With PBE+D3, we obtain for the (110) surface plane of tetragonal silicon disulfide (12.0 Å thin film) an electron affinity of 4.14 eV.

Calculations on a neutral Se-on-Te antisite (site 5 of 5) in a sheet of Bi3Sb3Se4Te5 (30-atom simulation cell) with GGA-PBE (remark: doubtful) yield an electron affinity of 4.53 eV.

With PBE+D3(BJ), we obtain for an isolated sheet of BiSbTe3 (space group R3m) (3-layer-thick film) (remark: doubtful) an electron affinity of 4.45 eV.

With r2SCAN+rVV10, we obtain for an isolated sheet of SnPtS4 (space group P2/m) (2-layer-thick film) an electron affinity of 4.97 eV.

Calculations on the (001) surface plane of PdF2-type magnesium fluoride (5.0 Å thin film) with GGA-PBE yield an electron affinity of 2.61 eV.

Calculations on an isolated sheet of CeZrO2S2 (space group R3m) (1L) with LDA (remark: doubtful) yield an electron affinity of 6.02 eV.

Calculations on the (11-20) surface plane of ordered MgS0.25Se0.75 (space group P-6m2) (4.5 Å thin film) with LDA yield an electron affinity of 3.60 eV.

Calculations on the (11-20) surface plane of Ga2NAs (space group P3m1) (7.3 Å thin film) with RPBE yield an electron affinity of 4.30 eV.

When SnS2 (2H polytype, hexagonal layered, P-3m1) is measured, the electron affinity is 4.16 eV (single crystal, (001) face, 300 K, IPES and XPS secondary electron cut-off). With BLYP+D3(BJ), we obtain for the (001) surface plane of SnS2 (tin disulfide) (space group Fd-3m) (5.3 Å thin film) an electron affinity of 4.48 eV.

Calculations on the (110) surface plane of thortveitite-type scandium disilicate (5.1 Å thin film) with GGA-PBE yield an electron affinity of 3.23 eV.

Calculations on the (010) surface plane of Al3PAsSb (space group Imm2) (4.1 Å thin film) with PBE+D3(BJ) yield an electron affinity of 3.75 eV.

With r2SCAN+D3(BJ), we obtain for an isolated sheet of ZrSn3Se8 (space group P-3m1) (2-layer-thick film) an electron affinity of 5.80 eV.

Experimentally, BN (cubic, F-43m) has an electron affinity of -0.3 eV. With LDA, we obtain for an isolated sheet of BN (boron nitride) (space group P-6m2) (2-layer-thick film) (remark: doubtful) an electron affinity of 1.81 eV.

Experimentally, ZrO2 (phase not stated) has an electron affinity of 2.5 eV. With HSE03, we obtain for the (100) surface plane of ZrO2 (zirconium dioxide) (space group P4_2/nmc) (7.2 Å thin film) (remark: doubtful: the cells may differ in a second way, such as a distortion that only some of them made, so their differences needn't come from the stated change) an electron affinity of 2.05 eV.

With HSE, we obtain for the (010) surface plane of Ge3STe2 (space group Cm) (8.1 Å thin film) an electron affinity of 3.91 eV.

Calculations on the (100) surface plane of CrNbO4 (chromium niobate) (space group I-4m2) (7.7 Å thin film) with LDA yield an electron affinity of 4.96 eV.